Within GFN1-xTB (tight binding), rock-salt SiC (+2.4% [111] uniaxial strain) (remark: without LO-TO splitting) is found to have a highest Γ-point phonon frequency of 275 cm^-1. In the lab, unstrained SiC (3-layer polytype, F-43m) shows a highest zone-centre phonon of 795 cm⁻¹ (Raman).
cubic CrN was studied in GGA-PBE (remark: not the ground state; doubtful), where its longitudinal wave velocity of the polycrystalline aggregate equals 7.720 km/s, its transverse sound velocity vt of the polycrystalline aggregate equals 4.288 km/s and its Debye temperature ΘD from the average sound velocity equals 683.9 K.
Within vdW-DF-cx, Cd2 O7 Zn5 [No. 160] is found to have a V/N of 13.0 Å³/atom.
Within GGA-PBE, ordered In0.5Sc0.5N [No. 156] (remark: doubtful) is found to have a hole eff. mass (directional harmonic avg.) of 0.602 m0.
Within PBE+D3(BJ), ZrMoS4 [P-6m2] is found to have a volumetric mass density of 4.533 g cm⁻³, a nearest-neighbor distance averaged over all atoms of 2.483 Å, a lattice parameter along the a axis of 3.335 Å, a lattice constant c of 12.00 Å and a ⟨dNN⟩ (Zr site, 6-fold coordination) of 2.522 Å.
Within GGA-PBEsol, Al2 As1 C1 Tl1 [No. 99] (biaxial ε∥ = +2%, (001) plane) is found to have a V/N of 20.5 Å³/atom.
Within RPBE, B1 In1 N4 Sc2 [No. 8] (remark: doubtful: this method may have relaxed the cell to another structure than the given one) is found to have a hole eff. mass (directional harmonic avg.) of 1.204 m0.
beta-brass (CuZn) [No. 221] was studied in GGA-PBE, where its density of states within about 0.2 eV of the Fermi energy equals 0.252 states/eV per atom, its mean carrier speed at the Fermi energy equals 13.40 10⁵ m/s, its intraband plasma frequency ωp (isotropic average) equals 9.580 eV and its ρ × λ (directional average) equals 7.239 10⁻¹⁶ Ω m².
ordered Hf0.25Zr0.25Ti0.5O2 [No. 82] (biaxial ε∥ = +0.5%, (001) plane) was studied in GGA-PBE, where its E_strained − E_unstrained equals 0.645 meV atom⁻¹ and its ⟨σ∥⟩ (tension positive) equals 2.188 GPa.
C1 Ge1 Si14 [No. 111] was studied in revPBE (remark: doubtful: it includes the strain energy of another functional's geometry), where its heat of formation equals 0.09 eV atom⁻¹.
Within rigid-ion Morse (force field), SnGeO4 [I41md] is found to have a V/N of 10.7 Å³/atom.
Within GGA-PBE, Cl1 La1 S4 Sc2 [No. 123] (remark: without LO-TO splitting) is found to have a highest Γ-point phonon frequency of 327 cm^-1.
MgSiAs2 [R-3m] (+3% biaxial strain in the (0001) plane) was studied in GGA-PBEsol, where its density of states within about 0.2 eV of the Fermi energy equals 0.504 states/eV per atom, its mean carrier speed at the Fermi energy equals 5.690 10⁵ m/s, its E_strained − E_unstrained equals 15.17 meV atom⁻¹ and its ⟨σ∥⟩ (tension positive) equals 3.996 GPa.
Within PBE+D3(BJ), Mo1 S1 Se1 [No. 12] (biaxial ε∥ = +2%, (100) plane) is found to have a hole eff. mass (directional harmonic avg.) of 0.726 m0, an E_strained − E_unstrained of 10.66 meV atom⁻¹ and a ⟨σ∥⟩ (tension positive) of 4.623 GPa.
Within PBE+D3(BJ), zinc-blende InP [F-43m] (+1.5% biaxial strain in the (001) plane) is found to have an E_strained − E_unstrained of 2.958 meV atom⁻¹ and a ⟨σ∥⟩ (tension positive) of 1.209 GPa.
C1 Li1 [No. 216] was studied in PBEsol+D3(BJ), where its density of states within about 0.2 eV of the Fermi energy equals 1.125 states/eV per atom and its mean carrier speed at the Fermi energy equals 3.657 10⁵ m/s.